Simulation summary

Task: estimate the r2SCAN meta-GGA result for Al5Mn (R-3c, no. 167).
Answer: volume 14.9 Å³/atom

Task: estimate the r²SCAN+rVV10 result for Sr2Ca2Sb2O (I4/mmm).
Answer: volume 27.4 Å³/atom

Task: estimate the r2SCAN meta-GGA result for BeAg2GeS4 (I-4, no. 82).
Answer: D_calc 4.47 g/cm³, signed distance to the hull of all other phases (positive above) -2 meV atom⁻¹ and E_coh 3.69 eV atom⁻¹

Q: What does r²SCAN+rVV10 give for TaCu2KSe4 (Ama2, no. 40)?
A: The D_calc is 5.43 g/cm³, the signed distance to the hull of all other phases (positive above) is -2 meV atom⁻¹ and the E_coh is 4.36 eV atom⁻¹.

Q: What does r2SCAN meta-GGA give for IrAc (Cmcm, no. 63)?
A: The D_calc is 13.21 g/cm³, the signed distance to the hull of all other phases (positive above) is 18 meV atom⁻¹, the E_coh is 5.96 eV atom⁻¹ and the D(E_F) is 0.30 per eV per atom.

Q: What does r2SCAN meta-GGA give for Mn5Ga2Al (I4/mmm)?
A: The formation energy per atom is -0.20 eV atom⁻¹.

Q: What does G0W0@r²SCAN give for SnMgLa2O6 (P21/c, no. 14)?
A: The calculated smallest vertical QP gap minus fundamental QP gap (G₀W₀ without e–h interaction) is 0.25 eV.

Q: What does r²SCAN+rVV10 give for the cubic perovskite potassium calcium chloride (100) surface (remark: perhaps lowered by a distortion)?
A: The surface energy per unit area is 0.30 J/m².

Q: What does r2SCAN meta-GGA give for MgCu2SiTeSe3 (Cm, no. 8)?
A: The net magnetization is 0.00 μ_B/atom.

Task: estimate the r2SCAN meta-GGA result for the cesium tetrathioarsenate (110) surface (I-43m, no. 217).
Answer: surface energy per unit area 0.18 J/m²

Q: What does r²SCAN+U+rVV10 give for VAl2O5 (C2/c, no. 15)?
A: The maximum on-site magnetic moment is 0.79 μB, the saturation magnetisation μ_0M_s is 0.00 T and the energy gain of the FM state over the most stable alternative spin configuration is -2 meV per magnetic atom.

Task: estimate the r2SCAN meta-GGA result for pseudobrookite-type aluminium titanate.
Answer: volume 10.2 Å³/atom

Task: estimate the r2SCAN meta-GGA result for Fe12As5 (R32, no. 155).
Answer: shear elastic modulus 45 GPa and Young's modulus E 120 GPa

Task: estimate the HSE06 hybrid DFT result for potassium perruthenate (I41/a, no. 88).
Answer: volume 17.7 Å³/atom
Experiment gives it a volume of 17.03 Å³/atom (diffraction).

Q: What does r2SCAN meta-GGA give for Al3NaSi3O11 (Cc, no. 9)?
A: The shear elastic modulus is 31 GPa and the Young's modulus E is 80 GPa.

Q: What does r²SCAN+rVV10 give for BaNaPS4 (P21/m, no. 11)?
A: The net magnetization is 0.00 μ_B/atom.

Q: What does HSE06 hybrid DFT give for GaInMgSe4 (I-4, no. 82)?
A: The calculated VBM–CBM gap is 2.52 eV.

Q: What does r²SCAN+rVV10 give for MgGa2Se2S2 (R-3m)?
A: The bulk elastic modulus is 39 GPa.

Q: What does HSE06 hybrid DFT give for ZrRhBi (F-43m)?
A: The calculated VBM–CBM gap is 1.34 eV.

Q: What does HSE06 hybrid DFT give for CaRb2F4 (I4/mmm, no. 139)?
A: The calculated VBM–CBM gap is 8.17 eV.

Q: What does r2SCAN meta-GGA give for AlCd2Ca (Cmcm, no. 63)?
A: The formation energy per atom is -0.29 eV atom⁻¹.

Q: What does r2SCAN meta-GGA give for the Ga3Fe13 (111) surface (Amm2, no. 38)?
A: The surface energy per unit area is 2.13 J/m².

Task: estimate the HSE06 hybrid DFT result for antiperovskite Mg3SbN.
Answer: calculated VBM–CBM gap 1.41 eV
Experimentally, Mg3SbN (Pm-3m) has a smallest direct gap of 1.3 eV (film, 295 K, optical absorption onset).

Task: estimate the r2SCAN meta-GGA result for Rh13Ni3 (Amm2, no. 38).
Answer: volume 13.4 Å³/atom